formula; space group; system; theory; calculated band gap [eV]; observed
MoC₂; P6₂22; -; MS2; 0.00; -
Cs2Ge2Cl3Br3; Cm; at 0.5 GPa; GW (G0W0 from PBE); 1.26; -
wurtzite magnesia; P6₃mc; -; GW (G0W0 from PBE); 5.53; MgO (Fm-3m): band gap = 7.7 eV (direct, optical)
Ag₂Cu₃InSn₂; Pm; +2% biaxial strain in the (100) plane, other dimensions held; DFT (PBE); 0.00; -
ScAl2InO6; R3; -; r2SCAN0; 6.17; -
In3ScN4; Pm; on the lattice of In3AlN4; DFT (PBEsol); 0.86; -
wurtzite zinc telluride; -; -; DFT (PBEsol); 1.26; ZnTe (P63mc): band gap = 2.3 eV (nanostructure, micro-photoluminescence of single nanowires at room temperature)
YbMg₂SbBi; P3m1; -2.25% uniaxial strain along [0001], other dimensions held; DFT (PBEsol); 0.00; -
Zn5Se4Te; I-4m2; +1.5% shear strain between [110] and [001]; DFT (PBEsol); 0.98; -
Cs₂CuPBr₆; P4/mmm; -; r2SCAN meta-GGA; 0.00; -
SiGe₂N₄; P2₁/m; at 8 GPa; HSE06@PBE; 4.86; -
Fe₇Ni; Cmmm; -; optB88-vdW; 0.00; -
Pb2WTeO8; I-4; on the lattice of Ba2WTeO8; HSE06@PBE; 4.04; -
PbSi₄C₄Sn; Imm2; -; DFT (PBE); 0.00; -
ordered Ga₁.₅Al₀.₅O₃; R3; -3% biaxial strain in the (0001) plane; HSE06@PBE; 5.12; Ga1.5Al0.5O3 (alloy, monoclinic beta, C2/m): band gap = 5.15 eV (film, XPS energy loss onset)
SnSe₂ (tin(IV) selenide); I-42d; -; mBJ; 2.07; SnSe2 (P-3m1): band gap = 1.23 eV (piezoreflectance and absorption)
ordered PbS₀.₃₇₅Se₀.₆₂₅; Pm; +0.8% biaxial strain in the (001) plane; DFT (PBEsol); 0.31; -
antifluorite Li2S; Fm-3m; -2% biaxial strain in the (001) plane; HSE06@PBE; 4.21; -
WMo₃S₆Se₂; Pm; -; r2SCAN+rVV10; 0.96; -
ordered AlSe₀.₅S₀.₅; P-6m2; -; DFT-LDA; 1.05; -
gamma-cuprous iodide; -; -; GW (G0W0 from PBE); 1.72; band gap = 2.95 eV
CdZn₂S₃; R3; +2% biaxial strain in the (0001) plane; DFT (PBEsol); 1.40; -
lithium niobate-type zinc metagermanate; -; -; DFT (PBE); 1.12; -
BaSn₂Bi₂; P-3m1; -; DFT-LDA; 0.00; -